* dimorphite (As4S3), biaxial ε∥ = +1%, (001) plane: r2SCAN+D3(BJ) hole mass (harmonic mean over directions) 2.434 m_e
* Cs2CaZn2S4 [#12], uniaxial strain ∥ [010]: +2%, transverse dimensions constant: hybrid DFT (HSE06) electron effective mass 0.29 m_e
* ordered TiTa1.5Nb1.5 [#71]: DFT (LDA) (remark: doubtful: it includes the strain energy of another functional's geometry) formation energy 0.05 eV/atom
* Pb2S3 [#14], 0.5 GPa: hybrid DFT (HSE06) computed smallest direct gap 0.667 eV
* KPb2F5 [#139]: rev-vdW-DF2 elastic constant C33 29.66 GPa, elastic constant C44 10.94 GPa, Poisson's ratio (Hill average) 0.248, longitudinal speed of sound in a polycrystal 2.847 km/s, transverse speed of sound in a polycrystal 1.648 km/s, elastic Debye temperature 207.8 K
* Ag3SO4F [#215], biaxial ε∥ = -2.4%, (001) plane: DFT-PBEsol computed band gap 0.53 eV
* Fe9Ge [#12], ferromagnetic order: DFT (r2SCAN) magnetic moment 2.24 μB/atom
* NaReO4 [I41/amd]: HSE06@PBE computed smallest direct gap 5.626 eV
* Rh5Co [P-3m1]: PBEsol+SOC density of states within about 0.2 eV of the Fermi level 1.287 states/eV per atom, largest spin moment on one atom 1.676 μB, largest orbital moment on one atom, in size 0.096 μB
* Hf2NbS3Te3 [#156]: r2SCAN+D3(BJ) volume 24.9 Å³/atom
* Cs2K2HgSb2 [#166]: DFT (r2SCAN) electron effective mass 0.30 m_e
* Ti2PtAl3 [P63/mmc]: DFT (r2SCAN) density of states within about 0.4 eV of the Fermi level 0.527 states/eV per atom, spin polarisation near the Fermi level -16.22 %, largest spin moment on one atom 0.910 μB
* PtAu2AgIn2 [#160], 4.5 GPa: WC computed band gap 0.00 eV
* Cd4ZnHgS6 [#1]: DFT (r2SCAN) electron effective mass 0.14 m_e
* C3H3N7S3 [#2]: rVV10 formation energy 0.26 eV/atom
* Ti2Ag3 [#139], 10 GPa: PBEsol+DMFT largest lasting moment of a d shell in the paramagnet 0.570 μB, largest instantaneous moment of a d shell 1.763 μB, mass enhancement of the quasiparticles 1.519
* NiAu4Cu3 [#47]: PET-OMat-S (machine-learned potential) lowest optical phonon at the zone centre (negative if imaginary) 49.38 cm⁻¹
* Ti3W3Al2C4 [P3m1], -1.6% uniaxial strain along [0001]: WC computed band gap 0.00 eV
* Cs6GaBAs4 [#5]: vdW-DF-C09 (remark: doubtful) hole mass (harmonic mean over directions) 1.978 m_e
* SrNbNO2 [#46]: revM06 computed smallest direct gap 4.608 eV [experiment: SrNbNO2 (alloy, I4/mcm): band gap = 1.9 eV (optical absorption edge)]
* CaLaAuCd [#216]: optB86b-vdW formation energy -0.60 eV/atom
* Ba2CuOsO6 [#87], biaxial ε∥ = -4.5%, (001) plane: OFR2 magnetic moment 0.15 μB/atom
* Rb2ReF6 [#164], fixed K2ReF6 cell: AM05 largest spin moment on one atom 2.281 μB
* SrAl2O4 [#4], biaxial ε∥ = -0.5%, (010) plane: rigid-ion Morse (force field) energy relative to the unstrained cell 0.271 meV/atom, mean in-plane stress, positive in tension -0.647 GPa
* CaNiBr6 [#148]: r2SCAN+rVV10 (remark: doubtful: it includes the strain energy of another functional's geometry) formation energy -1.15 eV/atom
* GaSbO4 [P1]: PET-MAD-S 1.6+D3(BJ) (machine-learned potential) (remark: without LO-TO splitting) highest zone-center phonon 977 cm-1
* NiAs-type NbS, 2.5 GPa: hybrid DFT (HSE06) computed band gap 0.00 eV
* Sr2SnH8 [#12]: hybrid DFT (HSE06) onset of strong absorption (10 per μm) 4.415 eV, reflectance at 589 nm 10.28 %, refractive index at 589 nm 1.944, extinction coefficient at 589 nm 0.000, refractive index at 193 nm 2.311, extinction coefficient at 193 nm 1.176
* SrZnSn [#187]: DFT (r2SCAN) density of states within about 0.2 eV of the Fermi level 0.365 states/eV per atom
* K3InH2F4 [C2/m]: DFT-PBEsol formation energy -1.91 eV/atom
* ordered SnCd3S3.5Se0.5 [#156]: SevenNet-0 (machine-learned potential) volume 28.4 Å³/atom
* Sn2SSe [Pmc21]: r2SCAN+rVV10 electron effective mass 0.25 m_e